Calculated properties

YbSi (Cmcm, orthorhombic), +0.8% uniaxial strain along [100]
functional: MACE-MPA-0 (machine-learned potential)
lowest zone-centre optic mode frequency (negative when imaginary): 66.76 1/cm

AuInSe$_{2}$ (P3m1, trigonal)
functional: SCAN
remark: doubtful: it includes the strain energy of another functional's geometry
formation energy per atom: -0.29 eV per atom

LiMg$_{6}$MnO$_{8}$ (P4/mmm, tetragonal)
functional: DFT (PBE)
average DOS within approximately ±0.4 eV of the Fermi level: 0.044 states/eV per atom
degree of spin polarisation around E$_{F}$: 52.34 %
largest on-site spin moment: 3.634 μB

WMoTe4, sheet
functional: DFT (PBE)
conduction band minimum below the vacuum level: 3.72 eV

MgZnO$_{2}$ (I$\bar{4}$2d, tetragonal), -0.5% biaxial strain in the (100) plane
functional: HSE06@PBE
calculated E$_{g}$^dir: 3.787 eV
observed: MgZnO2 (alloy, P63mc): band gap = 4.5 eV (film)

Si2Bi3PO14 (P1)
functional: MACE-MPA-0 (machine-learned potential)
lowest zone-centre optic mode frequency (negative when imaginary): 52.48 1/cm

Ni (Fm-3m), +2.4% biaxial strain in the (111) plane
functional: LAK
net spin moment: 0.79 μ_B/atom
observed: unstrained Ni (fcc, Fm-3m): saturation moment per atom = 0.606 μB (0 K)

LuIn$_{3}$ (Pm$\bar{3}$m, cubic)
functional: PBEsol+SOC
average DOS within approximately ±0.2 eV of the Fermi level: 0.427 states/eV per atom

Sn$_{2}$SbI (P$\bar{6}$m2, hexagonal)
functional: r2SCAN meta-GGA
remark: doubtful: differences from other cells or methods may come from unequal k-meshes, smearings or other settings
K$_{0}$: 33 GPa

BiVS$_{4}$ (P$\bar{6}$m2, hexagonal)
functional: PBE+D3(BJ)
length of lattice vector a: 3.408 Å
c-axis length: 11.97 Å
ρ$_{calc}$: 5.353 g/cm3
average nearest-neighbor distance: 2.569 Å

VWC$_{2}$ (P$\bar{6}$m2, hexagonal)
functional: DFT (PBEsol)
DOS at the Fermi level: 0.512 states/eV per atom
mean Fermi velocity ⟨v$_{F}$⟩: 4.908 10⁵ m/s

Cd3InGaO6 (R3m), at 10 GPa
functional: DFT (PBEsol)
length of lattice vector a: 3.382 Å
c-axis length: 44.40 Å
ρ$_{calc}$: 6.999 g/cm3
average nearest-neighbor distance: 2.090 Å
mean bond length between the Ga site and its 6 nearest neighbours: 2.123 Å

AlB7As8 (P-6m2)
functional: PBE+D3(BJ)
formation energy per atom: 0.52 eV per atom

hexagonal Gd$_{2}$O$_{3}$, +1% biaxial strain in the (0001) plane, other dimensions held
functional: SevenNet-l3i5 (machine-learned potential)
E(ε) − E(0): 3.156 meV atom⁻¹
direction-averaged in-plane stress σ$_{ip}$ (positive for tension): 3.391 GPa

Co$_{2}$NiCu (P$\bar{6}$m2, hexagonal)
functional: DFT-LDA
net spin moment: 0.97 μ_B/atom

GaAl$_{4}$P$_{4}$As (R3m, rhombohedral), at 4 GPa
functional: r2SCAN meta-GGA
ΔV/V$_{0}$: -4.137 %